pyrochlore Dy2V2O7: calculated and measured properties

### Lattice constant a
| source | value | notes |
|---|---|---|
| PBE+U | 10.11 Å | calculated |
| expt. | 10.039 Å | X-ray diffraction |